Calculated properties

Calculations on Sc3IrSe3 in Pm-3m with r²SCAN yield a calculated bandgap energy of 0.00 eV.
With DD-RSH-CAM, we obtain for CsPrS2 in R-3m (remark: 4f levels left out) a calculated bandgap energy of 3.72 eV.
Calculations on Tl2HgS4 in I-4 with r²SCAN+rVV10 yield a calculated bandgap energy of 0.57 eV.
Calculations on RhBi$_{2}$ intermetallic in P$\bar{1}$, No. 2 with optB86b-vdW yield a calculated bandgap energy of 0.00 eV. As measured, RhBi2 (phase not stated) has a band gap of 0 eV (a metal, no gap).
Calculations on La2W2O9 in I213 with HSE06 yield a calculated bandgap energy of 4.52 eV.
With r²SCAN+rVV10, we obtain for oxygen difluoride in Aea2, No. 41 a calculated bandgap energy of 3.34 eV.
With HSE06, we obtain for SrSe$_{3}$ (strontium selenide) in P$\bar{4}$2$_{1}$m, No. 113 a calculated bandgap energy of 1.96 eV.
With HSE06, we obtain for Ca$_{3}$Ga$_{2}$Si$_{3}$O$_{12}$ in Ia$\bar{3}$d, No. 230 a calculated bandgap energy of 6.44 eV.
With an optimally tuned hybrid with spin-orbit coupling, we obtain for V$_{2}$Mo$_{2}$O$_{11}$ (vanadium molybdenum oxide) in P1, No. 1 a calculated bandgap energy of 2.72 eV.
Calculations on AgTaTeO6 in Pna21 with HSE06 yield a calculated bandgap energy of 2.78 eV.
Calculations on AgInGa$_{2}$As$_{2}$S$_{2}$ in Pmc2$_{1}$, No. 26 with HSE06 yield a calculated bandgap energy of 1.25 eV.
With r²SCAN, we obtain for Ga$_{2}$TaNb$_{3}$O$_{12}$ (gallium tantalum niobium oxide) in Cmmm, No. 65 a calculated bandgap energy of 0.82 eV.
With HSE06, we obtain for BeSnSiO$_{5}$ in P2$_{1}$/m, No. 11 a calculated bandgap energy of 4.89 eV.
Calculations on RuN3F2 in P-1 with r²SCAN+rVV10 yield a calculated bandgap energy of 2.47 eV.
Calculations on kyawthuite (bismuth antimonate) with HSE06 yield a calculated bandgap energy of 4.33 eV.
With HSE06, we obtain for Cu2HgSiTeS3 in Cm a calculated bandgap energy of 1.21 eV.
Calculations on Cu$_{3}$Rh$_{4}$O$_{8}$ (copper rhodium oxide) in R$\bar{3}$m, No. 166 with r²SCAN yield a calculated bandgap energy of 0.00 eV.
Calculations on ZnTiMoO6 in R3 with HSE06 yield a calculated bandgap energy of 4.53 eV.
With r²SCAN, we obtain for Li$_{8}$Mg$_{3}$CdSi$_{4}$Te$_{16}$ in P$\bar{4}$, No. 81 a calculated bandgap energy of 2.08 eV.
With HSEsol, we obtain for KYSnS$_{4}$ (potassium yttrium tin sulfide) in P2$_{1}$/c, No. 14 a calculated bandgap energy of 1.99 eV.
Calculations on LaTcO5 in P4/nmm with HSE06 yield a calculated bandgap energy of 3.10 eV.
Calculations on SrMgZnN$_{2}$ (strontium magnesium zinc nitride) in C2/m, No. 12 with HSE06 yield a calculated bandgap energy of 1.54 eV.
Calculations on CsCl3 in P63/mmc with HSE06+D3 yield a calculated bandgap energy of 3.54 eV.
With HSE06, we obtain for AgGa2Si2AsP4 in P1 a calculated bandgap energy of 1.89 eV.
With HSE06, we obtain for Pt$_{7}$AsS$_{13}$ in P2/m, No. 10 a calculated bandgap energy of 1.11 eV.
With HSE06, we obtain for Ba$_{3}$Sn$_{2}$O$_{5}$S$_{2}$ in P4/mmm, No. 123 a calculated bandgap energy of 1.50 eV.
With r²SCAN, we obtain for SrGa2Al3TaO11 in P63mc a calculated bandgap energy of 4.29 eV.
Calculations on bismuth(III) sulfide in C2/m, No. 12 with DD-r²SCANH with spin-orbit coupling yield a calculated bandgap energy of 1.33 eV. When Bi2S3 (phase not stated) is measured, the band gap is 1.3 eV (direct, approximate).
With HSE06, we obtain for Be$_{2}$GeSiN$_{4}$ in Pc, No. 7 a calculated bandgap energy of 6.07 eV.
Calculations on smithite (AgAsS$_{2}$) with HSE06 yield a calculated bandgap energy of 2.15 eV. As measured, AgAsS2 (C2/c) has a band gap of 1.95 eV (powder, diffuse reflectance absorption edge).
Calculations on zinc tin nitride in Pmc2$_{1}$, No. 26 with HSE06 yield a calculated bandgap energy of 1.35 eV.
With r²SCAN, we obtain for CaLu$_{3}$AlSiO$_{9}$ in P2$_{1}$/c, No. 14 a calculated bandgap energy of 4.75 eV.